DFT results

β-FeB, (010)-layered antiferromagnetic order | AM05 | density of electronic states g(E) within roughly 0.2 eV on either side of the Fermi level: 0.967 states/eV per atom | maximum local spin moment: 0.932 μ_B | E − EFM (reference started ferromagnetic): 64.41 meV per Fe atom; vs experiment: FeB (Pnma): ordered moment 1.1 μB (for Fe, 4 K, magnetisation)
Cr3Te4 (chromium telluride) in C2/m, monoclinic, biaxial ε∥ = -1%, (010) plane | PBE | net magnetization: 1.43 μ_B/atom; vs experiment: unstrained Cr3Te4 (C2/m): saturation moment per atom 0.857 μB (approximate, printed per Cr atom)
TiSiO4 in F-43m, cubic | PBE (remark: doubtful) | harmonic mean of the directional hole effective masses: 1.662 m_0
alpha-Si3N4, (11-20) in-plane biaxial strain of -1.5%, no out-of-plane cell relaxation | GFN1-xTB (tight binding) | calculated E_gap: 4.78 eV; vs experiment: unstrained Si3N4 (P31c): optical gap 5.6 eV (powder, diffuse reflectance edge)
IrInP (iridium indium phosphide) in F-43m, cubic | PET-MAD-S 1.6 (machine-learned potential) | softest optical mode frequency at q = 0 (negative if unstable): 126.2 1/cm
SiO2 in I41/amd, tetragonal | non-SCC DFTB (tight binding) | relative energy E_rel (reference: C2/c structure): 309.5 meV atom⁻¹
InGaAl2Sb4 in P3m1, -3% biaxial strain in the (0001) plane | PET-MAD-S 1.6 (machine-learned potential) | strain energy Es: 19.29 meV atom⁻¹ | ⟨σ∥⟩ (tension positive): -3.459 GPa
monoclinic Li2CO3, biaxial ε∥ = +2.4%, (001) plane | PBEsol | cell parameter a: 8.556 angstrom | cell length b: 5.110 angstrom | lattice parameter c: 6.066 angstrom | theoretical density: 2.095 g/cm^3 | average nearest-neighbor distance: 1.505 angstrom | shortest O–X distance (X in the first shell): 1.285 angstrom; vs experiment: Li2CO3 (C2/c): a = 8.361, b = 4.977, c = 6.196 Å (298 K, neutron powder diffraction, on the paper's own axes); unstrained Li2CO3 (monoclinic, C2/c): density 2.11 g/cm³
W3C (tungsten carbide) in Pnma, orthorhombic, (010) in-plane biaxial strain of -2.4%, no out-of-plane cell relaxation | r2SCAN | average nearest-neighbor distance: 2.144 angstrom | shortest W–X distance (X in the first shell): 2.132 angstrom | longest W bond length in the first coordination shell: 2.193 angstrom
Sr2HfRuO6 in I4/m, -1% biaxial strain in the (001) plane | PBEsol | density of electronic states g(E) within roughly 0.2 eV on either side of the Fermi level: 0.266 states/eV per atom | degree of spin polarisation around EF: -93.74 % | maximum local spin moment: 1.380 μ_B | strain energy Es: 3.002 meV atom⁻¹ | ⟨σ∥⟩ (tension positive): -3.511 GPa
VPbAs2Cl2 in P2/m, monoclinic, pressure: 0.5 GPa | r2SCAN+rVV10 | density of electronic states g(E) within roughly 0.2 eV on either side of the Fermi level: 0.542 states/eV per atom | degree of spin polarisation around EF: 39.23 % | maximum local spin moment: 1.405 μ_B
Ta3MoO6 (tantalum molybdenum oxide) in R3, rhombohedral | LDA (VWN) | density of electronic states g(E) within roughly 0.2 eV on either side of the Fermi level: 0.564 states/eV per atom